First-principles data

Task: estimate the DFT-PBEsol result for monoclinic ordered Ba0.2Ca0.8Se (C2/m).
Answer: hole mass (harmonic mean over directions) 0.396 m_e and highest zone-centre vibration of the computed cell 221.8 cm⁻¹

Task: estimate the DFT-PBEsol result for the (010) surface of MnFe3Co2 (Cmmm) (6.0 Å film).
Answer: density of states within about 0.2 eV of the Fermi level 1.176 states/eV per atom, spin polarisation near the Fermi level 6.43 % and largest spin moment on one atom 2.787 μB

Q: What does DFT-HSE06 give for monoclinic Cd4HgS2TeSe2 (Cm)?
A: The calculated band gap is 0.98 eV.

Q: What does optB88-vdW give for the (001) surface of η-AuSn4 (Ccce) (9.8 Å film) (remark: doubtful: it includes the strain energy of another functional's geometry)?
A: The surface energy is 0.48 J/m2.

Task: estimate the HISS result for the tetragonal Y5InTe4 (100) surface (I4/m) (9.6 Å film).
Answer: density of states within about 0.2 eV of the Fermi level 0.405 states/eV per atom

Q: What does DFT-HSE06 give for the triclinic BaVSn2F8 (010) surface (P-1) (11.0 Å film)?
A: The largest spin moment on one atom is 2.366 μB.

Q: What does DFT-HSE06 give for a manganese atom occupying a sulfur lattice site (site 1 of 3) in monoclinic ZrS3 (P21/m) (1 in 24) (remark: doubtful)?
A: The net spin moment of the cell is 5 μB.

Task: estimate the DFT-HSE06 result for the monoclinic Ag2CuIn4 (110) surface (C2/m) (12.2 Å film) (remark: doubtful: it includes the strain energy of another functional's geometry).
Answer: surface energy 0.76 J/m2

Task: estimate the DFT-r2SCAN result for monoclinic Ga2Ge2O7 (C2/c).
Answer: density 4.954 g/cm³, mean distance to the nearest neighbour 1.759 Å, lattice constant a 7.223 Å, lattice constant b 8.015 Å, lattice constant c 9.868 Å and β of the conventional cell 111.4 °

When undoped Pb4SnSe4Te (alloy, Fm-3m) is measured, the band gap is 0.14 eV (300 K, handbook value).
Task: estimate the DFT-HSE06 result for a neutral tin-on-selenium antisite defect (site 2 of 4) in monoclinic Pb4SnSe4Te (Cm) (30-atom cell).
Answer: calculated widest gap near the Fermi level 0.220 eV and calculated gap between filled and empty levels 0.000 eV

Task: estimate the PET-MAD-S 1.6 (machine-learned potential) result for monoclinic Rb2WF4Cl2 (C2/m).
Answer: volume 21.3 Å³/atom

Measurements on undoped SrTaNO2 (alloy, I4/mcm) find a band gap of 2.11 eV.
Task: estimate the DFT-HSE06 result for a neutral vacancy on the strontium sublattice in tetragonal SrTaNO2 (P4mm) (30-atom cell) (remark: doubtful: the run may have ended in a false, metastable or unconverged electronic or spin state).
Answer: calculated widest gap near the Fermi level 1.895 eV and calculated gap between filled and empty levels 0.000 eV

Task: estimate the DFT-HSE06 result for the tetragonal RhAuIn4 (101) surface (P4/mmm) (7.4 Å film).
Answer: work function 4.04 eV

Q: What does DFT-r2SCAN give for a neutral manganese-on-rubidium antisite defect in orthorhombic Rb2Mn3Se4 (Ibam) (36-atom cell) (remark: not the ground state)?
A: The calculated widest gap near the Fermi level is 1.038 eV and the calculated gap between filled and empty levels is 0.067 eV.

Experimentally, Ba2ScTaO6 (Fm-3m) has a band gap of 4.66 eV (powder, diffuse reflectance).
Task: estimate the DFT-HSE06 result for tetragonal Ba2ScTaO6 (P4/mmm).
Answer: calculated widest gap near the Fermi level 2.370 eV and calculated gap between filled and empty levels 2.370 eV

Task: estimate the DFT-PBEsol result for a neutral Ni-on-Co antisite in SrCoNiP2 (I-4m2) (25-atom cell).
Answer: mean outward shift of the defect site's first shell of neighbours 0.026 Å and largest shift of a host atom 0.027 Å

Task: estimate the HSE03 result for hexagonal TaMo3S6Se2 (P-6m2).
Answer: density of states within about 0.4 eV of the Fermi level 0.160 states/eV per atom

Task: estimate the DFT-PBEsol result for monoclinic Ba2BiTaO6.
Answer: lattice constant a 10.39 Å, lattice constant b 6.008 Å and lattice constant c 6.086 Å

Q: What does MACE-MPA-0 (machine-learned potential) give for orthorhombic Cu6AsPS4Se4 (Amm2)?
A: The bulk modulus is 57 GPa.

Task: estimate the PBEsol+DMFT result for SrVCoP2 (I-4m2).
Answer: largest lasting moment of a d shell in the paramagnet 0.563 μB, largest instantaneous moment of a d shell 1.939 μB and mass enhancement of the quasiparticles 1.514

Task: estimate the SG4 result for Pt2ZnAu (C2/c).
Answer: volume 15.1 Å³/atom

Q: What does DFT-HSE06 give for a neutral vacancy on the ruthenium sublattice in orthorhombic RuAg2Zn5 (Fmmm) (32-atom cell, from the pure elements) (remark: doubtful: it includes the strain energy of another functional's geometry)?
A: The formation energy is 0.93 eV.

Task: estimate the DFT-HSE06 result for P substituting for Se (next to 1 Bi and 3 In) in In2BiSe4 (Imma) (1 in 16).
Answer: density of states within about 0.4 eV of the Fermi level 0.191 states/eV per atom

Q: What does DFT (LDA) give for the wurtzite CdO (10-10) surface (12.6 Å film)?
A: The electron affinity is 5.81 eV.